Computed values

Within r2SCAN, the C$_4$MoNb$_2$W (11-20) surface (space group #156) (d$_{slab}$ = 5.9 Å) is found to have a mean nearest-neighbor separation of 2.089 Å, a slab thickness between the outermost nuclei of 4.457 Å and a shortest interatomic distance of 2.007 Å.
the InPt$_4$ (100) surface (space group #87) (d$_{slab}$ = 12.5 Å) was studied in PBEsol, where its DOS within ~0.2 eV of E$_F$ equals 0.900 states/eV per atom.
Within r2SCAN, O$_8$PbSiSn$_5$ (space group #44) (distant pair) (remark: doubtful: the cells may differ in a second way, such as a distortion that only some of them made, so their differences needn't come from the stated change) is found to have a pair interaction energy E$_{int}$ (negative values indicate attraction) of -0.085 eV.
Within HSE06, AgMoRu$_5$W (space group #38) is found to have a DOS within ~0.4 eV of E$_F$ of 0.499 states/eV per atom.
Within HSE12s, the CsH$_2$N (110) surface (space group #11) (d$_{slab}$ = 9.6 Å) is found to have a computed bandgap of 2.9 eV.
Mercury at the zinc position (Hg$_\text{Zn}$) (site 3 of 3) in Ca$_2$SrZn$_9$ (space group #12) (1 out of 27) was studied in PET-OMat-S (machine-learned potential), where its energy of substitution equals 0.0 eV.
Within LDA, a neutral magnesium-site vacancy (V$_\text{Mg}$) (4-fold site) in Ag$_4$Mg$_6$Y (space group #187) (periodic cell with 33 atoms) is found to have a DOS within ~0.4 eV of E$_F$ of 0.421 states/eV per atom.
Within r2SCAN+rVV10, PbSnTe2 (space group Amm2) (remark: doubtful) is found to have a hole effective mass m$_h$* harmonically averaged over directions of 0.143 m_0. In the lab, Pb0.50Sn0.50Te (alloy) shows a hole mass of 0.385 m_e (4.5e+20 carriers per cm³, 77 K, electric susceptibility mass, p-type, infrared reflectivity).
Within HSE06, the (101) surface of Zr5Te4 (space group I4/m) (14.3 Å film) (remark: doubtful: it includes the strain energy of another functional's geometry) is found to have a surface energy γ of 1.2 J/m².
Pb$_4$Se$_4$SnTe (space group #8) was studied in HSE06, where its computed bandgap equals 0.6 eV. In experiments on Pb4Se4SnTe (alloy, Fm-3m), the band gap is 0.14 eV (300 K, handbook value).
AgAlSTe (space group #24) was studied in AM05, where its atomic volume equals 25 Å^3/atom.
Within r2SCAN+rVV10, a sheet of Ge$_4$Se$_5$Sn$_4$Te$_3$ (space group #6) (2-layer-thick film) (remark: doubtful) is found to have an ionization potential of 4.3 eV.